First-principles data

ScMnCo (Imma)
functional: r2SCAN meta-GGA
maximum magnetic moment on an individual atom: 3.16 Bohr magnetons
volume magnetization μ0M: 0.94 T
abs(P(EF)): 26 %
energy by which FM order is favored over the best competing order: 41 meV per magnetic atom

Bi₂YbO₄Br (P4/mmm, #123)
functional: r2SCAN meta-GGA
maximum magnetic moment on an individual atom: 0.90 Bohr magnetons
volume magnetization μ0M: 0.00 T
energy by which FM order is favored over the best competing order: -3 meV per magnetic atom

Mn3Co3Al2 (Pn-3m)
functional: r2SCAN meta-GGA
maximum magnetic moment on an individual atom: 3.15 Bohr magnetons
volume magnetization μ0M: 0.73 T
abs(P(EF)): 100 %
energy by which FM order is favored over the best competing order: -109 meV per magnetic atom

calcium manganese technetium oxide (Ca₂MnTcO₆) (P2₁/m, #11)
functional: r2SCAN+U
remark: the magnetic order is undecided
maximum magnetic moment on an individual atom: 3.03 Bohr magnetons
volume magnetization μ0M: 0.33 T
abs(P(EF)): 26 %
energy by which FM order is favored over the best competing order: -39.6 meV per magnetic atom

RbPdF6 (R-3)
functional: r2SCAN meta-GGA
maximum magnetic moment on an individual atom: 0.35 Bohr magnetons
volume magnetization μ0M: 0.10 T
abs(P(EF)): 100 %
energy by which FM order is favored over the best competing order: 21 meV per magnetic atom

MnAs₂S₄ (C2/c, #15)
functional: r2SCAN+rVV10
maximum magnetic moment on an individual atom: 4.08 Bohr magnetons
volume magnetization μ0M: 0.00 T
energy by which FM order is favored over the best competing order: -146 meV per magnetic atom

silver chromium disulfide (R3m, #160)
functional: r2SCAN+rVV10
maximum magnetic moment on an individual atom: 2.74 Bohr magnetons
volume magnetization μ0M: 0.00 T
energy by which FM order is favored over the best competing order: -4 meV per magnetic atom
measured: ordered moment = 2.66 μB (for Cr, 1.5 K, neutron powder diffraction)

K3FeS4 (Fmm2)
functional: DFT (PBE)
maximum magnetic moment on an individual atom: 2.07 Bohr magnetons
volume magnetization μ0M: 0.00 T
energy by which FM order is favored over the best competing order: -28.8 meV per magnetic atom

manganese zirconium iodide (MnZr₆I₁₂) (R-3, #148)
functional: r2SCAN+U+rVV10
maximum magnetic moment on an individual atom: 0.27 Bohr magnetons
volume magnetization μ0M: 0.00 T
energy by which FM order is favored over the best competing order: -20 meV per magnetic atom

CoPdCl6 (R-3)
functional: r2SCAN+U
maximum magnetic moment on an individual atom: 2.64 Bohr magnetons
volume magnetization μ0M: 0.00 T
energy by which FM order is favored over the best competing order: -1 meV per magnetic atom

potassium titanium manganese antimonide (K₄TiMn₂Sb₄) (I-42m, #121)
functional: r2SCAN+rVV10
maximum magnetic moment on an individual atom: 4.29 Bohr magnetons
volume magnetization μ0M: 0.00 T
energy by which FM order is favored over the best competing order: -21.1 meV per magnetic atom

GdAg2 (I4/mmm)
functional: DFT (PBE)
maximum magnetic moment on an individual atom: 7.00 Bohr magnetons
volume magnetization μ0M: 0.00 T
abs(P(EF)): 0.0 %
energy by which FM order is favored over the best competing order: -10 meV per magnetic atom